- TiMoS₄ (P6̄m2, hexagonal): optB88-vdW electronic DOS in a window of about ±0.4 eV centered on the Fermi energy 0.212 states/eV per atom
- NaLaTiSnO6 (P4/mmm), 2 + 2 superlattice: DFT (PBEsol) CBM effective mass 0.68 m_0
- CsSnClBr₂ (P4/mmm, tetragonal): DFT (PBE) E_f -1.37 eV/atom
- InAlSbAs (Pm), 2 + 2 superlattice: DFT (PBE) calculated E_gap 0.00 eV
- Ba₃SrBiSb (Imm2, orthorhombic), superlattice period 1 + 1: optB88-vdW electronic DOS in a window of about ±0.4 eV centered on the Fermi energy 0.437 states/eV per atom, modulus of rigidity (Hill average) 14.87 GPa, Young's modulus (Voigt–Reuss–Hill average) 37.33 GPa, highest Gamma-point phonon wavenumber of the calculated cell 114.2 cm-1
- Cd3ZnS2TeSe (Pm), 2 + 2 superlattice: Stillinger-Weber (force field) V/N 26.4 A^3/atom
- VGeSe₄ (P3̄m1, trigonal), superlattice period 2 + 2: PBE+D3(BJ) spin polarisation in the vicinity of the Fermi level 44.65 %, maximum local spin moment 1.121 μB
- ordered RbAu₃PI₀.₅Br₀.₅ (P3m1, trigonal), superlattice period 2 + 2: SevenNet-l3i5 (machine-learned potential) V/N 33.2 A^3/atom
- Zr₃O (P6₃22, hexagonal): DFT (PBE) electronic DOS in a window of about ±0.4 eV centered on the Fermi energy 0.681 states/eV per atom
- HfVSiGe (Pmm2, orthorhombic): DFT-LDA electronic DOS in a window of about ±0.4 eV centered on the Fermi energy 0.754 states/eV per atom
- CdMnS₂ (P3m1, trigonal): SevenNet-0 (machine-learned potential) V/N 24.1 A^3/atom
- ZrSeTe, ultrathin sheet, 180°-twisted bilayer with Te in the hollow position: HSEsol (remark: doubtful) E_vac − E_VBM 5.78 eV
- InBAl2Sb2As2 (Pmm2): MACE-MPA-0 (machine-learned potential) K0 57 GPa
- CrPI, ultrathin sheet, bilayer, parallel stacking, P over Cr: rev-vdW-DF2 (remark: doubtful) vacuum work function 4.58 eV
- LaYCF (R3̄m, rhombohedral), superlattice period 2 + 2: DFT (PBEsol) E_f -1.55 eV/atom
- Co₄AgAuZn₂ (P2₁/m, monoclinic), superlattice period 2 + 2: DFT-LDA electronic DOS in a window of about ±0.4 eV centered on the Fermi energy 1.123 states/eV per atom, spin polarisation in the vicinity of the Fermi level -56.96 %, maximum local spin moment 1.364 μB
- boron antimonide (BSb), ultrathin sheet, two monolayers in the same orientation, antimony above antimony: SCAN (remark: doubtful) vacuum work function 4.42 eV
- MoS2, sheet, two layers, turned 180°, S over a hollow: MS2 E_vac − E_VBM 5.62 eV
- niobium disulfide (NbS₂), ultrathin sheet, 180°-twisted bilayer, S-on-S stacking: r2SCAN meta-GGA vacuum work function 6.22 eV
- LaCoNiGe2 (P4/nmm), 1 + 1 superlattice: DFT (PBE) E_f -0.63 eV/atom
- ordered Rb₂K₀.₅Na₀.₅AuO (P4/mmm, tetragonal), superlattice period 2 + 2: DFT (PBEsol) V/N 29.6 A^3/atom
- NbMoCr₂Al₂C₂ (P3m1, trigonal), superlattice period 2 + 2: DFT (PBE) (remark: doubtful: differences from other cells or methods may come from unequal k-meshes, smearings or other settings) electronic DOS in a window of about ±0.4 eV centered on the Fermi energy 0.668 states/eV per atom
- indium monosulfide (InS), ultrathin sheet, two monolayers in the same orientation, sulfur above sulfur: PBE+D3(BJ) E_vac − E_VBM 6.20 eV
- tetragonal titanium hydride: MACE-MPA-0 (machine-learned potential) (remark: doubtful: it relaxed to a cell whose proportions differ from the given one's by over 8%) V/N 7.1 A^3/atom [experimental value: volume = 7.25 Å³/atom (diffraction)]
- gallium(II) sulfide (GaS), ultrathin sheet, two monolayers in the same orientation, sulfur above sulfur: PBE+D4 E_vac − E_VBM 6.07 eV
- VSnS₄ (P2/m, monoclinic): DFT-LDA calculated E_gap 0.00 eV
- MnS2, sheet, two layers, turned 180°, S over S: DFT (PBEsol) magnetization M 0.94 μ_B/atom
- AgAlSeS (P4̄, tetragonal), superlattice period 2 + 2: PET-OMAD-S (machine-learned potential) V/N 22.3 A^3/atom
- ordered Zn₀.₅Cd₀.₅Se₀.₅Te₀.₅ (P3m1, trigonal), superlattice period 1 + 1: HSEsol calculated E_gap 1.59 eV
- Al₂B₂N₂AsP (P6̄m2, hexagonal), superlattice period 1 + 1: PBE+D3(BJ) V/N 14.5 A^3/atom
- MgZnCd2O4 (P4/mmm), 1 + 1 superlattice: SevenNet-0 (machine-learned potential) K0 152 GPa
- Yb₂RbTlS₂Se₂ (R3m, rhombohedral), superlattice period 1 + 1: PBEsol+D3(BJ) (remark: doubtful: it includes the strain energy of another functional's geometry) E_f -1.29 eV/atom